LDA gives a substitutional Bi dopant (Bi_Se) in t-Se ((0001)-oriented, in-plane biaxial strain of +1.6%, 1 of 27 sites doped) (remark: doubtful) a cell spin magnetic moment of 0.161 μ_B and a largest atomic spin magnetic moment of 0.041 μ_B.
MACE-MPA-0 (machine-learned potential) predicts that gallium aluminum antimonide (GaAlSb2) in Cm, No. 8 has a heat of formation of 0.0 eV per atom.
GGA-PBE gives the (11-20) face of indium scandium nitride (InScN2) in P3m1, No. 156 (7.1 Å slab) an IP of 4.6 eV.
HSE06 gives Sn3GeO8 in C2/m, No. 12 a theoretical largest energy gap near the Fermi level of 2.872 eV and a theoretical energy gap between occupied and unoccupied states of 2.872 eV.
GGA-PBE predicts that Zn substituting for In (site 6 of 6) in In6P5Sb in Pm (1 in 12) has a lattice parameter along the a axis of 7.413 Å, a cell parameter along the b axis of 4.197 Å, a unit-cell edge length c of 10.52 Å, an average bond length at the dopant site (4 nearest neighbors) of 2.442 Å and a volumetric strain based on volume per atom of -2.550 %.
WC gives the (11-20) face of Ge3Sn in P3m1, No. 156 (H-passivated thin film, t = 6.2 Å) (remark: doubtful: it includes the strain energy of another functional's geometry) a surface energy referenced to the bulk and molecular H2 of 0.247 J/m².
LDA gives the (11-20) face of beryllium zirconium boride (BeZrB) in P-6m2, No. 187 (5.1 Å slab) an electron work function of 4.1 eV.
GGA-PBE predicts that hafnium zirconium oxide (HfZrO4) in I41/a, No. 88 (remark: doubtful) has a direction-averaged hole mass mh (harmonic mean) of 1.316 m_0.
GGA-PBEsol predicts that ruthenium cobalt nickel silicide (RuCo2NiSi8) in Cmmm, No. 65 has a volume per atom of 13 Å³/atom.
LDA gives the (111) face of Fe in Im-3m, No. 229 (12.7 Å slab) a mean nearest-neighbour distance of 2.307 Å, a height difference between the highest and lowest nuclei in the film of 11.54 Å and a separation of the closest pair of atoms of 2.241 Å.
PET-MAD-S 1.6 (machine-learned potential) gives the (110) surface of TiNbSi4 in F222 (8.3 Å film) a specific surface energy of 2.6 J/m².
GGA-PBEsol predicts that the (11-20) face of cadmium chromium selenide (CdCrSe2) in R3m, No. 160 (4.2 Å slab) has a specific surface energy of 0.3 J/m².
GGA-PBEsol gives substitutional F on the O site (F_O) (next to 4 Y) in lanthanum yttrium oxide (LaYO3) in P-3m1, No. 164 (with 16.7% fluorine) (remark: doubtful) a cell spin magnetic moment of 0.223 μ_B and a largest atomic spin magnetic moment of 0.028 μ_B.
WC predicts that orthorhombic NiGe in Pnma, No. 62 (remark: doubtful: it includes the strain energy of another functional's geometry) has a heat of formation of -0.3 eV per atom.
r²SCAN gives Sn2GeSiO8 in P2/m, No. 10 a shear modulus (VRH average) of 127.6 GPa, an aggregate Young's modulus Y (VRH) of 325.9 GPa, a Hill-averaged Poisson ratio of 0.277, an isotropic aggregate VP of 8.112 km s⁻¹, a transverse acoustic velocity vT in polycrystalline form of 4.505 km s⁻¹ and a Debye temperature derived from elastic moduli of 687.5 K.
GGA-PBE gives a neutral missing Al atom (v_Al) in Ni-Al compound NiAl in R-3m, No. 166 (periodic cell with 32 atoms) an electronic density of states near the Fermi level (within about 0.4 eV) of 0.564 states/eV per atom.
Experimentally, BaSiN2 (Cmce) has a band gap of 4.1 eV (powder, diffuse reflectance). HSE06@PBE gives BaSiN2 in P21/c a theoretical largest energy gap near the Fermi level of 4.228 eV and a theoretical energy gap between occupied and unoccupied states of 4.228 eV.
When SnO2 (P42/mnm) is measured, the electron affinity is 4.3 eV. HSE06 gives the (001) face of tetragonal rutile SnO2 (6.5 Å slab) an electron affinity (EA) of 5.9 eV.
PET-OMAD-S (machine-learned potential) predicts that the (100) face of SiGe in Pmna, No. 53 (H-passivated thin film, t = 6.0 Å) has a surface energy referenced to the bulk and molecular H2 of 0.224 J/m².
GGA-PBE predicts that the (001) surface of Na2CdSnS4 in I-42m (9.9 Å film) has an electron affinity (EA) of 5.6 eV.
optB88-vdW predicts that the (001) face of zinc tin oxide (ZnSnO3) in C2/m, No. 12 (18.0 Å slab) has an IP of 7.7 eV.
Measurements on bulk Ag2GeS3 (Cmc21) find a band gap of 2.04 eV (powder, UV-vis diffuse reflectance). r²SCAN predicts that the (100) surface of Ag2GeS3 in Cmc21 (5.8 Å film) has a theoretical energy band gap of 1.9 eV.
HSE06 gives GeBi2Sb2Te7 in P-3m1, No. 164 a theoretical largest energy gap near the Fermi level of 0.480 eV and a theoretical energy gap between occupied and unoccupied states of 0.480 eV.
GGA-PBE gives a neutral missing Zr atom (v_Zr) (site 1 of 2) in hafnium zirconium oxide (HfZr3O8) in I-42m, No. 121 (periodic cell with 24 atoms) (remark: doubtful) a cell spin magnetic moment of 4 μ_B and a largest atomic spin magnetic moment of 0.630 μ_B.